Hf5VPd4 (space group Cmmm, No. 65)
functional: MACE-MPA-0 (machine-learned potential)
E_form: -0.48 eV/atom

SrZrO2Te (space group P4mm, No. 99)
functional: DFT (PBEsol)
E_form: -2.63 eV/atom

barium zincate (BaZnO2) (space group P3121, No. 152)
functional: SCAN+rVV10
cell volume per atom: 16.6 Å³ per atom
experiment: volume = 16.84 Å³/atom (diffraction)

La3ScS4 (space group Cmmm, No. 65)
functional: DFT (r2SCAN)
crystal density: 5.191 g/cc
avg. NN distance rNN: 2.792 Å
unit-cell parameter a: 8.173 Å
b: 11.46 Å
lattice parameter c: 4.030 Å
average Sc-site bond length (6 nearest neighbors): 2.720 Å